Simulation summary

HSE06 gives trigonal Mg2ZnAs2 in P3m1, no. 156 (temperature: 300) a highest principal lattice thermal conductivity at 300 K from the Peierls–Boltzmann equation with the HSE06 hybrid functional of 1.99 W/m·K, an isotropic average of κ_l at 300 K in the absence of isotopic disorder (HSE06 Boltzmann transport calculation) of 1.75 W/m·K, a relative contribution of four-phonon processes to the scattering of heat-carrying modes at 300 K, from the Boltzmann transport equation with HSE06 of 12.0 %, a cutoff MFP giving half of the total lattice thermal conductivity at 300 K by the BTE with the HSE06 hybrid functional of 7.8 nm, a κ_lat (a axis, 300 K, HSE06 BTE) of 1.99 W/m·K and a lattice thermal conductivity κ_b at 300 K from HSE06 BTE calculations of 1.99 W/m·K. DFT (r2SCAN) predicts that MnO2 in I4/m (start: r²SCAN) has a starting DFT (r2SCAN) gap for G0W0 of 1.43 eV. r2SCAN predicts that cubic PtAg3 in Pm-3m, no. 221 has an electrical resistivity at 300 K of 2.6 μΩ·cm. r2SCAN gives trigonal Li2ThN2 in P-3, no. 147 (spin-unpolarized) a rigidity modulus of 67.8 GPa and a Young modulus of 171 GPa. Boltzmann equation in the hybrid HSE06 predicts that orthorhombic TiGeO4 in Cmmm, no. 65 has a relative coherence contribution to the lattice thermal conductivity at 300 K (BTE, HSE06) of 2.56 %, a lattice thermal conductivity anisotropy ratio κ_max/κ_min at 300 K (BTE, HSE06) of 1.93, a smallest principal value of the HSE06 BTE lattice thermal conductivity tensor at 300 K of 13.90 W/m·K, a mean relative phonon linewidth at 300 K (BTE, HSE06) of 2.40 %, an average lattice thermal conductivity at 300 K from the Boltzmann transport equation (HSE06) of 18.97 W/m·K and an average lattice thermal conductivity at 300 K for a grain size of 20 nm (HSE06) of 8.49 W/m·K. HSE06 predicts that tetragonal CuMg2AlSe4 in I-4, no. 82 has a magnetic moment per atom of 0.00 μ_B/atom. HSE06 gives cubic Ag2Mg2F7 in Fd-3m, no. 227 a calculated bandgap energy of 0.00 eV. PBE0 predicts that cubic BaSr3O4 in Pm-3m, no. 221 has a magnetic moment per atom of 0.00 μ_B/atom. a photodiode's simulation (drift-diffusion, with HSE06's gap and AMSET on r2SCAN's bands) gives NaCaBiF6 in P3 (remark: for evenly absorbed light, since the calculation absorbs none) a photodiode 3 dB bandwidth of 0.50 GHz and a photocurrent density at saturation of 303.9 A/cm². r2SCAN gives orthorhombic Sr2PdO3 in Immm, no. 71 a bulk elastic modulus of 110 GPa. r2SCAN gives tetragonal SmTh3Sn12 in P4/mmm, no. 123 a ρ of 8.86 g/cm³, an energy relative to the most stable decomposition products of 29 meV per atom and a N(E_F) of 0.60 per eV per atom. HSE06 predicts that BaGa2Se4 in Cccm (temperature: 300) has a lattice thermal conductivity along the c axis at 300 K (BTE, HSE06) of 1.18 W/m·K. r2SCAN predicts that the (021) surface of RbAgPS3 in P21/c (remark: perhaps lowered by a distortion) has an E_surf of 0.18 J m⁻². r2SCAN gives tetragonal Sr4Cd3Tl (100) in I4/mmm, no. 139 an E_surf of 0.56 J m⁻². DD-r2SCANH with spin-orbit coupling gives cubic Sr2AuSb in Fm-3m, no. 225 a DD-r²SCANH direct–fundamental gap difference E_g,dir − E_g of 0.00 eV. r2SCAN predicts that tetragonal cuprous aluminum chloride in P-42c, no. 112 has a bulk elastic modulus of 15 GPa. r2SCAN gives tetragonal YAgIn2 in P4/mmm, no. 123 an average volume per atom of 23.1 A^3/atom. r2SCAN+rVV10 gives the (110) surface of NaCd3 in Fm-3m an E_surf of 0.59 J m⁻². r2SCAN predicts that orthorhombic Hf3MoZn2 (132) in Cmmm, no. 65 has an E_surf of 2.03 J m⁻². r2SCAN gives tetragonal FeZn (100) in P4/mmm, no. 123 an E_surf of 1.97 J m⁻². r2SCAN+rVV10 predicts that tetragonal RhAuBi4 in P4/mmm, no. 123 has an E_p,mid/E_p,max of the three principal plasma energies of 1, a solar absorptance of a flat surface of 35 %, a visible light transmission (VLT) at 10 nm film thickness of 20 %, a Q_LSP (−ε′/ε″) at 633 nm of 0.19, an optical reflectance for 633 nm light of 61 % and a ΔR between polarizations at 633 nm of 1 points. r2SCAN predicts that orthorhombic yttrium indate (101) in I212121, no. 24 has an E_surf of 1.26 J m⁻². r2SCAN+rVV10 gives orthorhombic La4P3S in Cmmm, no. 65 a bulk elastic modulus of 81 GPa. Experimentally, Al0.75Ga0.25N (alloy, wurtzite, P63mc) has a band gap of 5.25 eV (film, 300 K, deep-UV photoluminescence). r2SCAN predicts that GaAl3N4 in Pmn21 has a calculated bandgap energy of 4.18 eV.